Simulation summary

We ran DFT-PBE on CsRbFe4As4 in Cmmm and found that its density of states at the Fermi level is 0.873 states/eV per atom, its spin polarisation near the Fermi level is -71.90 % and its largest spin moment on one atom is 0.948 μB.
We ran DFT-PBEsol on Mo3WHf2N6 in No. 156 (under uniaxial strain of +1.6% in the [0001] direction) and found that its density of states within about 0.4 eV of the Fermi level is 0.391 states/eV per atom, its energy relative to the unstrained cell is 5.191 meV/atom and its uniaxial stress, positive in tension is 10.08 GPa.
When La2IrIn8 in P4/mmm (+3.6% biaxial strain in the (001) plane, other dimensions held) is calculated with optB88-vdW, the density of states within about 0.4 eV of the Fermi level is 0.499 states/eV per atom, the energy relative to the unstrained cell is 27.91 meV/atom and the mean in-plane stress, positive in tension is 4.294 GPa.
When AlMgZr4C2 in No. 187 is calculated with DFT-PBEsol, the density of states within about 0.2 eV of the Fermi level is 0.621 states/eV per atom.
When Zn6P3As in No. 166 is calculated with RPBE, the calculated band gap is 0.00 eV.
When CrBaSiO5 in No. 15 is calculated with PBE+U, the formation energy is -2.82 eV/atom.
When NiCu in P-3m1 is calculated with DFT-PBEsol, the volume is 10.8 Å³/atom.
We ran DFT-PBE on an ultrathin sheet of PtSnTe4 (remark: doubtful: it includes the strain energy of another functional's geometry) and found that its formation energy is -0.19 eV/atom.
When NbZr2HfO8 in No. 25 is calculated with MACE-MPA-0 (machine-learned potential), the volume is 11.4 Å³/atom.
When unstrained Cr3B4 (Immm) is measured, the volume is 8.20 Å³/atom (diffraction). When Cr3B4 in Immm (+3% biaxial strain in the (100) plane) is calculated with optB86b-vdW, the volume is 8.3 Å³/atom.
When ZrGeO4 in No. 65 is calculated with DFT-PBE, the lowest optical phonon at the zone centre (negative if imaginary) is 131.8 cm⁻¹, the mean electronic relative permittivity is 4.968 and the long-wavelength refractive index (mean over directions) is 2.229.
Experiment gives unstrained NaCO2 (P21/c) a volume of 11.92 Å³/atom (295 K, diffraction). We ran WC on NaCO2 in P21/c (-1% uniaxial strain along [010]) and found that its volume is 11.9 Å³/atom.
When TiNiSi2 in P4/mmm (-1.5% biaxial strain in the (001) plane) is calculated with DFT-r2SCAN, the density of states within about 0.2 eV of the Fermi level is 0.471 states/eV per atom, the energy relative to the unstrained cell is 5.671 meV/atom and the mean in-plane stress, positive in tension is -5.028 GPa.
When MoTaS2Se2 in No. 156 is calculated with PBE+D3(BJ), the volume is 19.3 Å³/atom.
We ran DFT-PBE on ZnMgO2 in No. 156 (+0.5% (0001) biaxial strain) (remark: without LO-TO splitting) and found that its highest zone-center phonon frequency is 512 cm-1.
In experiments on AlN (P63mc), the shear modulus is 131 GPa, the Young's modulus is 310 GPa (ceramic, 99.8% pure), the Poisson's ratio is 0.24 (ceramic, substrate material) and the Vickers hardness is 1200 kgf/mm², or 11.77 GPa (hexagonal). When wurtzite AlN is calculated with DFT-r2SCAN, the shear modulus (Hill average) is 133.8 GPa, the Young's modulus (Hill average) is 331.7 GPa, the energy relative to the zinc blende structure is -23.93 meV/atom, the Poisson's ratio (Hill average) is 0.240 and the Vickers hardness (empirical estimate) is 20.20 GPa.
We ran MACE-MPA-0+D3(BJ) (machine-learned potential) on In2Ga2PAs3 in Pm and found that its volume is 24.9 Å³/atom.
In experiments on Li3Sb (P63/mmc), the volume is 19.88 Å³/atom (diffraction). We ran DFT (LDA) on hexagonal Li3Sb and found that its volume is 18.6 Å³/atom.
When Cd4SeTe3 in P3m1 (+2% biaxial strain in the (0001) plane, other dimensions held) is calculated with DFT-PBE, the mean distance to the nearest neighbour is 2.832 Å, the shortest distance from Cd to its first shell of neighbours is 2.712 Å and the longest distance from Cd to its first shell of neighbours is 2.898 Å.
When InGaAl2Se6 in P-3m1 is calculated with DFT-r2SCAN, the density of states within about 0.2 eV of the Fermi level is 0.366 states/eV per atom.
We ran DFT-PBE on ZnSiN2 in No. 156 and found that its lattice constant a is 3.073 Å, its lattice constant c is 5.271 Å, its density is 4.681 g/cm³ and its mean distance to the nearest neighbour is 1.792 Å.
When Sn3Ag6Au5 in No. 156 is calculated with SevenNet-0 (machine-learned potential), the volume is 20.0 Å³/atom.
We ran DFT-r2SCAN on an ultrathin sheet of GaInSe2 (biaxially strained in plane by +0.75%) and found that its mean electron effective mass is 0.17 m_e.
When Cr4OF11 in C2 is calculated with DFT-r2SCAN, the largest spin moment on one atom is 2.870 μB.